Computed values

karrooite (MgTi2O5) (Cmcm)
functional: r2SCAN, quasi-harmonic to first order
r2SCAN-calculated average linear thermal expansivity at T = 300 K: 7.2 10⁻⁶/K
mean linear CTE (300–1000 K, r2SCAN): 8.8 10⁻⁶/K
average Grüneisen parameter at 300 K (r2SCAN): 1.38
thermal pressure coefficient αK_T at 300 K calculated with r²SCAN: 3.68 MPa/K
measured: linear thermal expansion coefficient = 10 10⁻⁶/K (polycrystal, 99.9% dense, 323 to 1273 K, thermomechanical analysis)

λ-Fe2W
functional: r2SCAN, quasi-harmonic to first order
r2SCAN-calculated average linear thermal expansivity at T = 300 K: 5.4 10⁻⁶/K
mean linear CTE (300–1000 K, r2SCAN): 5.6 10⁻⁶/K
average Grüneisen parameter at 300 K (r2SCAN): 1.20
thermal pressure coefficient αK_T at 300 K calculated with r²SCAN: 3.59 MPa/K

Ni12CaB6 (R-3m)
functional: r2SCAN, quasi-harmonic to first order
r2SCAN-calculated average linear thermal expansivity at T = 300 K: 9.0 10⁻⁶/K
mean linear CTE (300–1000 K, r2SCAN): 10.4 10⁻⁶/K
average Grüneisen parameter at 300 K (r2SCAN): 1.47
thermal pressure coefficient αK_T at 300 K calculated with r²SCAN: 5.06 MPa/K

rock-salt PbTe (Fm-3m)
functional: r2SCAN, quasi-harmonic to first order
r2SCAN-calculated average linear thermal expansivity at T = 300 K: 25.0 10⁻⁶/K
average Grüneisen parameter at 300 K (r2SCAN): 2.67
thermal pressure coefficient αK_T at 300 K calculated with r²SCAN: 3.13 MPa/K
measured: linear thermal expansion coefficient = 19.8 10⁻⁶/K (298 K), Grüneisen parameter = 2.03 (rocksalt, X-ray diffraction)

stannite-type CdCu2SiTe4
functional: r2SCAN+rVV10, quasi-harmonic to first order
r2SCAN-calculated average linear thermal expansivity at T = 300 K: 8.9 10⁻⁶/K
mean linear CTE (300–1000 K, r2SCAN): 9.3 10⁻⁶/K
average Grüneisen parameter at 300 K (r2SCAN): 1.04
thermal pressure coefficient αK_T at 300 K calculated with r²SCAN: 1.49 MPa/K

alpha-NaAlO2 (R-3m)
functional: r2SCAN, quasi-harmonic to first order
r2SCAN-calculated average linear thermal expansivity at T = 300 K: 11.0 10⁻⁶/K
mean linear CTE (300–1000 K, r2SCAN): 13.2 10⁻⁶/K
average Grüneisen parameter at 300 K (r2SCAN): 1.48
thermal pressure coefficient αK_T at 300 K calculated with r²SCAN: 4.67 MPa/K

La2NiSnO6 (P21/c)
functional: r2SCAN, quasi-harmonic to first order
r2SCAN-calculated average linear thermal expansivity at T = 300 K: 7.8 10⁻⁶/K
mean linear CTE (300–1000 K, r2SCAN): 9.0 10⁻⁶/K
average Grüneisen parameter at 300 K (r2SCAN): 1.37
thermal pressure coefficient αK_T at 300 K calculated with r²SCAN: 3.60 MPa/K

delafossite CuYO2 (R-3m)
functional: r2SCAN, quasi-harmonic to first order
r2SCAN-calculated average linear thermal expansivity at T = 300 K: 2.3 10⁻⁶/K
mean linear CTE (300–1000 K, r2SCAN): 3.5 10⁻⁶/K
average Grüneisen parameter at 300 K (r2SCAN): 0.39
thermal pressure coefficient αK_T at 300 K calculated with r²SCAN: 0.85 MPa/K

HfSiO4 (I41/amd)
functional: r2SCAN, quasi-harmonic to first order
r2SCAN-calculated average linear thermal expansivity at T = 300 K: 2.8 10⁻⁶/K
mean linear CTE (300–1000 K, r2SCAN): 3.9 10⁻⁶/K
average Grüneisen parameter at 300 K (r2SCAN): 0.76
thermal pressure coefficient αK_T at 300 K calculated with r²SCAN: 1.95 MPa/K
r2SCAN lattice thermal expansion coefficient (1/a)(da/dT) at 300 K: 2.1 10⁻⁶/K
αb (300 K, r2SCAN): 2.1 10⁻⁶/K
measured: linear thermal expansion coefficient = 3.6 10⁻⁶/K (298 to 1573 K, XRD), linear thermal expansion coefficient = 3 10⁻⁶/K (in the basal plane, 293 to 793 K, quoted from Bayer)

Ruddlesden-Popper Ba2SnO4 (I4/mmm)
functional: r2SCAN, quasi-harmonic to first order
r2SCAN-calculated average linear thermal expansivity at T = 300 K: 10.5 10⁻⁶/K
mean linear CTE (300–1000 K, r2SCAN): 11.5 10⁻⁶/K
average Grüneisen parameter at 300 K (r2SCAN): 1.57
thermal pressure coefficient αK_T at 300 K calculated with r²SCAN: 3.36 MPa/K
r2SCAN lattice thermal expansion coefficient (1/a)(da/dT) at 300 K: 10.4 10⁻⁶/K
αb (300 K, r2SCAN): 10.4 10⁻⁶/K

Y2GeP (Cmcm)
functional: r2SCAN, quasi-harmonic to first order
r2SCAN-calculated average linear thermal expansivity at T = 300 K: 10.5 10⁻⁶/K
mean linear CTE (300–1000 K, r2SCAN): 11.0 10⁻⁶/K
average Grüneisen parameter at 300 K (r2SCAN): 1.55
thermal pressure coefficient αK_T at 300 K calculated with r²SCAN: 2.63 MPa/K
r2SCAN lattice thermal expansion coefficient (1/a)(da/dT) at 300 K: 3.9 10⁻⁶/K
αb (300 K, r2SCAN): 10.9 10⁻⁶/K

Al7GaO12 (R-3)
functional: r2SCAN, quasi-harmonic to first order
r2SCAN-calculated average linear thermal expansivity at T = 300 K: 5.8 10⁻⁶/K
mean linear CTE (300–1000 K, r2SCAN): 7.8 10⁻⁶/K
average Grüneisen parameter at 300 K (r2SCAN): 1.39
thermal pressure coefficient αK_T at 300 K calculated with r²SCAN: 4.30 MPa/K

Co2B (I4/mcm)
functional: r2SCAN, quasi-harmonic to first order
r2SCAN-calculated average linear thermal expansivity at T = 300 K: 9.5 10⁻⁶/K
mean linear CTE (300–1000 K, r2SCAN): 10.7 10⁻⁶/K
average Grüneisen parameter at 300 K (r2SCAN): 1.91
thermal pressure coefficient αK_T at 300 K calculated with r²SCAN: 7.64 MPa/K

K2Al2O7H6 (Aea2)
functional: r2SCAN, quasi-harmonic to first order
r2SCAN-calculated average linear thermal expansivity at T = 300 K: 27.0 10⁻⁶/K
average Grüneisen parameter at 300 K (r2SCAN): 1.18
thermal pressure coefficient αK_T at 300 K calculated with r²SCAN: 2.52 MPa/K

Bi2SrO6 (P-31m)
functional: r2SCAN, quasi-harmonic to first order
r2SCAN-calculated average linear thermal expansivity at T = 300 K: 7.1 10⁻⁶/K
mean linear CTE (300–1000 K, r2SCAN): 8.2 10⁻⁶/K
average Grüneisen parameter at 300 K (r2SCAN): 0.74
thermal pressure coefficient αK_T at 300 K calculated with r²SCAN: 1.52 MPa/K
r2SCAN lattice thermal expansion coefficient (1/a)(da/dT) at 300 K: 5.0 10⁻⁶/K
αb (300 K, r2SCAN): 5.0 10⁻⁶/K

monoclinic ZrO2
functional: r2SCAN, quasi-harmonic to first order
r2SCAN-calculated average linear thermal expansivity at T = 300 K: 6.1 10⁻⁶/K
mean linear CTE (300–1000 K, r2SCAN): 7.3 10⁻⁶/K
average Grüneisen parameter at 300 K (r2SCAN): 1.26
thermal pressure coefficient αK_T at 300 K calculated with r²SCAN: 3.34 MPa/K
r2SCAN lattice thermal expansion coefficient (1/a)(da/dT) at 300 K: 5.7 10⁻⁶/K
αb (300 K, r2SCAN): 1.9 10⁻⁶/K
measured: linear thermal expansion coefficient = 7.56 10⁻⁶/K (monoclinic), linear thermal expansion coefficient = 7.7 10⁻⁶/K (monoclinic)

MgZrN2 (I41/amd)
functional: r2SCAN, quasi-harmonic to first order
r2SCAN-calculated average linear thermal expansivity at T = 300 K: 9.5 10⁻⁶/K
mean linear CTE (300–1000 K, r2SCAN): 10.9 10⁻⁶/K
average Grüneisen parameter at 300 K (r2SCAN): 1.93
thermal pressure coefficient αK_T at 300 K calculated with r²SCAN: 5.35 MPa/K
r2SCAN lattice thermal expansion coefficient (1/a)(da/dT) at 300 K: 7.6 10⁻⁶/K
αb (300 K, r2SCAN): 7.6 10⁻⁶/K

scheelite-type ZrGeO4
functional: r2SCAN, quasi-harmonic to first order
r2SCAN-calculated average linear thermal expansivity at T = 300 K: 4.8 10⁻⁶/K
mean linear CTE (300–1000 K, r2SCAN): 6.2 10⁻⁶/K
average Grüneisen parameter at 300 K (r2SCAN): 1.12
thermal pressure coefficient αK_T at 300 K calculated with r²SCAN: 3.17 MPa/K
r2SCAN lattice thermal expansion coefficient (1/a)(da/dT) at 300 K: 3.5 10⁻⁶/K
αb (300 K, r2SCAN): 3.5 10⁻⁶/K

InRhAu2 (P4/mmm)
functional: r2SCAN, quasi-harmonic to first order
r2SCAN-calculated average linear thermal expansivity at T = 300 K: 14.5 10⁻⁶/K
mean linear CTE (300–1000 K, r2SCAN): 14.7 10⁻⁶/K
average Grüneisen parameter at 300 K (r2SCAN): 2.88
thermal pressure coefficient αK_T at 300 K calculated with r²SCAN: 6.87 MPa/K
r2SCAN lattice thermal expansion coefficient (1/a)(da/dT) at 300 K: 14.7 10⁻⁶/K
αb (300 K, r2SCAN): 14.7 10⁻⁶/K

Ca3Ga5 (Cmcm)
functional: r2SCAN, quasi-harmonic to first order
r2SCAN-calculated average linear thermal expansivity at T = 300 K: 17.2 10⁻⁶/K
average Grüneisen parameter at 300 K (r2SCAN): 1.47
thermal pressure coefficient αK_T at 300 K calculated with r²SCAN: 2.64 MPa/K
r2SCAN lattice thermal expansion coefficient (1/a)(da/dT) at 300 K: 14.9 10⁻⁶/K
αb (300 K, r2SCAN): 19.5 10⁻⁶/K
c-axis CTE at 300 K (r2SCAN): 17.1 10⁻⁶/K

TiVGaC (P-3m1)
functional: r2SCAN, quasi-harmonic to first order
r2SCAN-calculated average linear thermal expansivity at T = 300 K: 7.9 10⁻⁶/K
mean linear CTE (300–1000 K, r2SCAN): 9.2 10⁻⁶/K
average Grüneisen parameter at 300 K (r2SCAN): 1.47
thermal pressure coefficient αK_T at 300 K calculated with r²SCAN: 3.84 MPa/K
r2SCAN lattice thermal expansion coefficient (1/a)(da/dT) at 300 K: 9.0 10⁻⁶/K
αb (300 K, r2SCAN): 9.0 10⁻⁶/K

In2RhNd (Cmcm)
functional: r2SCAN, quasi-harmonic to first order
r2SCAN-calculated average linear thermal expansivity at T = 300 K: 13.0 10⁻⁶/K
mean linear CTE (300–1000 K, r2SCAN): 13.3 10⁻⁶/K
average Grüneisen parameter at 300 K (r2SCAN): 1.88
thermal pressure coefficient αK_T at 300 K calculated with r²SCAN: 3.41 MPa/K
r2SCAN lattice thermal expansion coefficient (1/a)(da/dT) at 300 K: 6.7 10⁻⁶/K
αb (300 K, r2SCAN): 15.6 10⁻⁶/K

rocksaline MoMgN2
functional: r2SCAN, quasi-harmonic to first order
r2SCAN-calculated average linear thermal expansivity at T = 300 K: 5.5 10⁻⁶/K
mean linear CTE (300–1000 K, r2SCAN): 7.2 10⁻⁶/K
average Grüneisen parameter at 300 K (r2SCAN): 1.46
thermal pressure coefficient αK_T at 300 K calculated with r²SCAN: 4.24 MPa/K

K2Pb(OH)6 (R-3)
functional: r2SCAN+rVV10, quasi-harmonic to first order
r2SCAN-calculated average linear thermal expansivity at T = 300 K: 26.9 10⁻⁶/K
average Grüneisen parameter at 300 K (r2SCAN): 1.36
thermal pressure coefficient αK_T at 300 K calculated with r²SCAN: 3.15 MPa/K